Calculated properties

Sc2AgP2O [C2/m] was studied in r²SCAN+D3(BJ)-ATM, where its density of electronic states g(E) within roughly 0.4 eV on either side of the Fermi level equals 0.086 states/eV per atom.
PtNbTa2S8 [Pmm2] was studied in HSE06+D3(BJ), where its density of electronic states g(E) within roughly 0.4 eV on either side of the Fermi level equals 0.410 states/eV per atom.
ZnLaGe [P-6m2] was studied in optB88-vdW, where its density of electronic states g(E) within roughly 0.4 eV on either side of the Fermi level equals 0.621 states/eV per atom and its maximum phonon frequency at Γ (simulation cell) equals 236.7 cm-1.
CrCuCoS4 [P222] was studied in DFT (r2SCAN) (remark: doubtful), where its density of electronic states g(E) within roughly 0.4 eV on either side of the Fermi level equals 0.351 states/eV per atom, its spin polarization P close to the Fermi level equals -94.21 % and its largest local spin magnetic moment μ_spin equals 1.928 Bohr magnetons.
Within MS-B86bl, TaFeSe3 [P21/m] (remark: not the ground state) is found to have a density of electronic states g(E) within roughly 0.4 eV on either side of the Fermi level of 0.404 states/eV per atom, a spin polarization P close to the Fermi level of -41.13 % and a largest local spin magnetic moment μ_spin of 2.717 Bohr magnetons.
In6BiSb2Te2Se [C2/m] was studied in hybrid DFT (HSE06), where its density of electronic states g(E) within roughly 0.4 eV on either side of the Fermi level equals 0.304 states/eV per atom.
Within DFT (PBEsol), B2 CuPd [Pm-3m] is found to have a density of electronic states g(E) within roughly 0.4 eV on either side of the Fermi level of 1.169 states/eV per atom, a modulus of rigidity (Hill average) of 53.18 GPa, an aggregate Young's modulus Y (VRH) of 145.6 GPa, an elastic stiffness c11 of 208.9 GPa, an elastic stiffness c12 of 173.5 GPa and an elastic stiffness c44 of 106.3 GPa.
SnCu3Rh6Si2 [Immm] was studied in optPBE-vdW, where its density of electronic states g(E) within roughly 0.4 eV on either side of the Fermi level equals 0.503 states/eV per atom and its energy of mixing ΔE_mix (reference states: Rh2CuSi and Rh2CuSn, both in space group Fm-3m) equals 7.698 meV atom⁻¹.
Within TM, D1a Ni4Mo is found to have a density of electronic states g(E) within roughly 0.4 eV on either side of the Fermi level of 1.082 states/eV per atom.
MoW2VSi8 [P4/mmm] was studied in hybrid DFT (HSE06), where its density of electronic states g(E) within roughly 0.4 eV on either side of the Fermi level equals 0.180 states/eV per atom.
Within DFT (r2SCAN), cobalt carbodiimide [P63/mmc] (remark: doubtful: a missing or small moment may come from starting with too little spin, or none) is found to have a density of electronic states g(E) within roughly 0.4 eV on either side of the Fermi level of 0.355 states/eV per atom.
BaAl2Ge2 [Fmmm] was studied in optB88-vdW, where its density of electronic states g(E) within roughly 0.4 eV on either side of the Fermi level equals 0.225 states/eV per atom.
GaSrB2S6 [R-3] was studied in rVV10, where its density of electronic states g(E) within roughly 0.4 eV on either side of the Fermi level equals 0.652 states/eV per atom.
Within hybrid DFT (HSE06), VHfN2 [P-6] is found to have a density of electronic states g(E) within roughly 0.4 eV on either side of the Fermi level of 0.490 states/eV per atom.
Zn3PtCuMg [Amm2] was studied in OFR2, where its density of electronic states g(E) within roughly 0.4 eV on either side of the Fermi level equals 0.354 states/eV per atom.
Within optB86b-vdW, δ-molybdenum mononitride [P63mc] is found to have a density of electronic states g(E) within roughly 0.4 eV on either side of the Fermi level of 0.412 states/eV per atom.
KRbAuBr3Cl [Pm] was studied in DFT (r2SCAN), where its density of electronic states g(E) within roughly 0.4 eV on either side of the Fermi level equals 0.320 states/eV per atom, its maximum phonon frequency at Γ (simulation cell) equals 233.3 cm-1 and its energy of mixing ΔE_mix (reference states: Rb2AuBr3Cl and K2AuBr3Cl, both in space group Amm2) equals 0.600 meV atom⁻¹.
Pt3CaSr2Si6 [C2/m] was studied in AM05, where its density of electronic states g(E) within roughly 0.4 eV on either side of the Fermi level equals 0.321 states/eV per atom.
Within hybrid DFT (HSE06), Al3Zr5HfN3 [Cm] is found to have a density of electronic states g(E) within roughly 0.4 eV on either side of the Fermi level of 0.312 states/eV per atom.
Within WC, ordered Hf2Ge0.5Si0.5 [I422] is found to have a density of electronic states g(E) within roughly 0.4 eV on either side of the Fermi level of 0.486 states/eV per atom.
HfCaSb2 [Cm] was studied in SG4, where its density of electronic states g(E) within roughly 0.4 eV on either side of the Fermi level equals 0.319 states/eV per atom.
Within hybrid DFT (HSE06), Pd3La4O8 [I4/mmm] is found to have a density of electronic states g(E) within roughly 0.4 eV on either side of the Fermi level of 0.133 states/eV per atom.
Within DFT (r2SCAN), zirconium trialuminide [R-3m] is found to have a density of electronic states g(E) within roughly 0.4 eV on either side of the Fermi level of 0.395 states/eV per atom, a modulus of rigidity (Hill average) of 78.15 GPa, an aggregate Young's modulus Y (VRH) of 190.1 GPa, an elastic stiffness c11 of 215.1 GPa, an elastic stiffness c12 of 54.67 GPa and an elastic stiffness c13 of 61.08 GPa. Measurements on ZrAl3 (I4/mmm) find a Young's modulus of 200 GPa (295 K, Berkovich nanoindentation).
Within DFT (PBEsol), AlCuAg2 [P4/mmm] is found to have a density of electronic states g(E) within roughly 0.4 eV on either side of the Fermi level of 0.291 states/eV per atom and a maximum phonon frequency at Γ (simulation cell) of 271.5 cm-1.
Ru6ScP4 [P-6m2] was studied in DFT (r2SCAN), where its density of electronic states g(E) within roughly 0.4 eV on either side of the Fermi level equals 0.430 states/eV per atom.
ZnRu3Si2 [P4/mmm] was studied in vdW-DF-cx, where its density of electronic states g(E) within roughly 0.4 eV on either side of the Fermi level equals 0.568 states/eV per atom.
MnMoCr2 [R-3m] was studied in DFT (PBEsol) (remark: doubtful), where its density of electronic states g(E) within roughly 0.4 eV on either side of the Fermi level equals 1.350 states/eV per atom, its spin polarization P close to the Fermi level equals 16.00 %, its modulus of rigidity (Hill average) equals 117.0 GPa, its aggregate Young's modulus Y (VRH) equals 296.6 GPa, its elastic stiffness c11 equals 363.0 GPa and its elastic stiffness c12 equals 131.2 GPa.
Within DFT (PBEsol), Pt3PdGe4 [Pm] is found to have a density of electronic states g(E) within roughly 0.4 eV on either side of the Fermi level of 0.280 states/eV per atom, a modulus of rigidity (Hill average) of 61.37 GPa, an aggregate Young's modulus Y (VRH) of 163.3 GPa, a maximum phonon frequency at Γ (simulation cell) of 250.4 cm-1, an energy of mixing ΔE_mix (reference states: PtGe and PdGe, both in space group Pnma) of -8.264 meV atom⁻¹ and a Poisson's ratio (Hill) of 0.331.
CrMo3Hf2 [R-3m] was studied in DFT-LDA, where its density of electronic states g(E) within roughly 0.4 eV on either side of the Fermi level equals 0.639 states/eV per atom.
Sn2Ru [I4/mcm] was studied in DFT (PBEsol), where its density of electronic states g(E) within roughly 0.4 eV on either side of the Fermi level equals 0.681 states/eV per atom.
Within DFT (r2SCAN), CeCoGe3 [Fmm2] is found to have a density of electronic states g(E) within roughly 0.4 eV on either side of the Fermi level of 1.794 states/eV per atom.
PbPtAl2Sr [Fmm2] was studied in hybrid DFT (HSE06), where its density of electronic states g(E) within roughly 0.4 eV on either side of the Fermi level equals 0.289 states/eV per atom.